Calculated properties

Within DFT-PBE, CaCdZn10 in #191 (+3.6% strain applied along the [11-20] axis) is found to have a V/N of 17.7 Å3/atom.
Within DFT-PBEsol, chalcopyrite ZnSiAs2 is found to have a V/N of 21.3 Å3/atom.
Within PET-OMAD-S (machine-learned potential), Au3In2Ag in #12 (remark: doubtful: it relaxed to a cell whose proportions differ from the given one's by over 8%) is found to have a V/N of 18.8 Å3/atom.
Within DFT-PBEsol, Sn2Si3 in #8 is found to have a V/N of 25.3 Å3/atom.
In2GaAlO6 in R3 (at 8 GPa) was studied in SevenNet-0+D3(BJ) (machine-learned potential), where its V/N equals 10.6 Å3/atom.
Within DFT (LDA), Hf2Ti3CN4 in #12 is found to have a V/N of 10.1 Å3/atom.
Within SevenNet-l3i5 (machine-learned potential), In2CTe in #160 is found to have a V/N of 25.2 Å3/atom.
Ag3Bi2PS6 in #164 was studied in DFT-PBEsol, where its V/N equals 20.0 Å3/atom.
Ge2Bi2Te5 in #8 (+1.5% strain applied along the [100] axis) was studied in DFT-PBEsol, where its V/N equals 31.4 Å3/atom.
Within DFT (LDA), SnSi5 in P3m1 (-0.5% biaxial strain in the (0001) plane) is found to have a V/N of 21.6 Å3/atom.
As measured, Te2Ta2O9 (P21/c) has a volume of 14.55 Å³/atom (diffraction). Te2Ta2O9 in Fdd2 was studied in MACE-MPA-0 (machine-learned potential), where its V/N equals 15.4 Å3/atom.
Within DFT (LDA), MgZn3O4 in #156 is found to have a V/N of 11.6 Å3/atom.
Within DFT (LDA), O3-type NaCrO2 (-1% strain applied along the [1-100] axis) (remark: not the ground state) is found to have a V/N of 9.6 Å3/atom.
Experiment gives FeN (F-43m) at ambient pressure a volume of 9.99 Å³/atom (diffraction). Within DFT-PBE, γ''-FeN (3 GPa) (remark: doubtful) is found to have a V/N of 9.5 Å3/atom.
In the lab, unstrained SiO2 (P3121) shows a volume of 12.58 Å³/atom (diffraction). low quartz (SiO2) (biaxial ε∥ = -0.8%, (0001) plane) was studied in PET-OMat-S+D3(BJ) (machine-learned potential), where its V/N equals 12.5 Å3/atom.
AlB2N3 in #8 (+2% strain applied along the [001] axis) was studied in DFT-PBEsol, where its V/N equals 8.7 Å3/atom.